Simulation summary

Crystal	Space group	System	Functional	Result	observed
W5GeSi9	I4mm	Nb substitutional on W (site 1 of 5), 20% Nb-doped	DFT-r2SCAN	lattice constant a 3.232 Å; lattice constant c 39.64 Å; mean distance from the doped site to its 10 nearest neighbours 2.667 Å; change in volume per atom 1.606 %	-
Y4GeSnSe2	I-4m2	-	DFT-r2SCAN	lattice constant a 5.929 Å; lattice constant c 11.90 Å	-
EuBrI	Pnma	S substitutional on Br, 1 of 8 replaced	DFT-PBEsol	lattice constant a 8.206 Å; lattice constant b 4.677 Å; lattice constant c 9.446 Å; mean distance from the doped site to its 4 nearest neighbours 2.824 Å; change in volume per atom -1.484 %	-
MgMoO4	Cmcm	S substitutional on O (3-fold site), 1 of 24 replaced	DFT-HSE06	lattice constant a 5.823 Å; lattice constant b 8.727 Å; lattice constant c 6.561 Å; mean distance from the doped site to its nearest neighbour 2.188 Å; change in volume per atom 4.578 %	-
VCuAl	I4mm	-	DFT-r2SCAN	lattice constant a 2.712 Å; lattice constant c 10.66 Å	-
YVO4	C2/c	Pb substitutional on vanadium, 1 of 4 replaced	DFT-r2SCAN	lattice constant a 7.309 Å; lattice constant b 11.19 Å; lattice constant c 5.159 Å; mean distance from the doped site to its 4 nearest neighbours 2.050 Å; change in volume per atom 4.556 %	-
chalcopyrite ZnSiAs2	I-42d	Cu substituting for Si, 1 in 10	DFT-r2SCAN	lattice constant a 5.567 Å; lattice constant c 11.06 Å; mean distance from the doped site to its 4 nearest neighbours 2.351 Å; change in volume per atom -0.217 %	-
Hf2ZrTi3N6	Cm	-	DFT-r2SCAN	lattice constant a 13.62 Å; lattice constant b 3.125 Å; lattice constant c 6.240 Å; β of the conventional cell 103.2 °	-
columbite TiO2	-	Hf substitutional on Ti, 1 of 16 replaced	DFT-r2SCAN	lattice constant a 4.571 Å; lattice constant b 5.530 Å; lattice constant c 4.913 Å; mean distance from the doped site to its 6 nearest neighbours 2.069 Å; change in volume per atom 1.258 %	-
HfZr3STe7	P3m1	Lu substitutional on Hf, 1 of 4 replaced	r²SCAN+D3(BJ)	lattice constant a 3.950 Å; lattice constant c 26.48 Å; mean distance from the doped site to its 6 nearest neighbours 2.943 Å; change in volume per atom 0.091 %	-
stannite Cu2ZnGeS4	-	Ir substitutional on Zn, 1 of 4 replaced	DFT-r2SCAN	lattice constant a 5.337 Å; lattice constant c 10.41 Å; mean distance from the doped site to its 4 nearest neighbours 2.268 Å; change in volume per atom 0.021 %	-
Ru4RhAl5	P4/mmm	-	DFT-r2SCAN	lattice constant a 2.980 Å; lattice constant c 14.91 Å	-
MgCdZn2S4	P3m1	In substituting for Cd, 1 in 4	DFT-r2SCAN	lattice constant a 3.932 Å; lattice constant c 13.11 Å; mean distance from the doped site to its 4 nearest neighbours 2.585 Å; change in volume per atom 1.028 %	-
MnCu2Ga	P4/mmm	Sn substitutional on Ga, 1 of 8 replaced	DFT-r2SCAN	lattice constant a 3.739 Å; lattice constant c 3.741 Å; mean distance from the doped site to its 12 nearest neighbours 2.703 Å; change in volume per atom 1.981 %	-
Cu3PS4	Pmn21	-	DFT-r2SCAN	lattice constant a 7.221 Å; lattice constant b 6.291 Å; lattice constant c 6.038 Å	a = 7.282, b = 6.339, c = 6.075 Å (diffraction, on the paper's own axes)
In3S4	I41/amd	W substitutional on In (6-fold site), 1 of 12 replaced	DFT-PBEsol	lattice constant a 7.698 Å; lattice constant c 10.95 Å; mean distance from the doped site to its 6 nearest neighbours 2.399 Å; change in volume per atom -2.108 %	-
V2MoOs	Fm-3m	-	DFT-r2SCAN	lattice constant a 6.057 Å; density 11.60 g/cm³; mean distance to the nearest neighbour 2.623 Å; mean distance from V to its 8 nearest neighbours 2.623 Å	-
Ga8Ge	C2/m	Zn substitutional on Ga (next to 8 Ga and 1 Ge), 1 of 24 replaced	DFT-PBEsol	lattice constant a 2.806 Å; lattice constant b 15.62 Å; lattice constant c 7.411 Å; mean distance from the doped site to its 9 nearest neighbours 2.774 Å; change in volume per atom -0.810 %	-
Sn4S3Se5	P3m1	I substitutional on Se (site 2 of 5), 1 of 15 replaced	r²SCAN+D3(BJ)	lattice constant a 3.779 Å; lattice constant c 24.80 Å; mean distance from the doped site to its 3 nearest neighbours 3.051 Å; change in volume per atom 2.214 %	-
TiV3In2C2	P3m1	Ta substitutional on Ti, 1 of 4 replaced	DFT-PBEsol	lattice constant a 3.013 Å; lattice constant c 13.64 Å; mean distance from the doped site to its 3 nearest neighbours 2.119 Å; change in volume per atom 0.523 %	-
CdZn7S7Se	P3m1	Sb substitutional on Se, 1 of 4 replaced	DFT-r2SCAN	lattice constant a 3.855 Å; lattice constant c 25.71 Å; mean distance from the doped site to its 4 nearest neighbours 2.655 Å; change in volume per atom 0.498 %	-
Ru2RhAl3	P-3m1	-	DFT-r2SCAN	lattice constant a 4.214 Å; lattice constant c 5.156 Å	-
Fe3Co3Ni2	R-3m	-	DFT-r2SCAN	lattice constant a 2.513 Å; lattice constant c 48.97 Å	-
Hf2CS	R3m	-	DFT-r2SCAN	lattice constant a 3.360 Å; lattice constant c 18.22 Å	-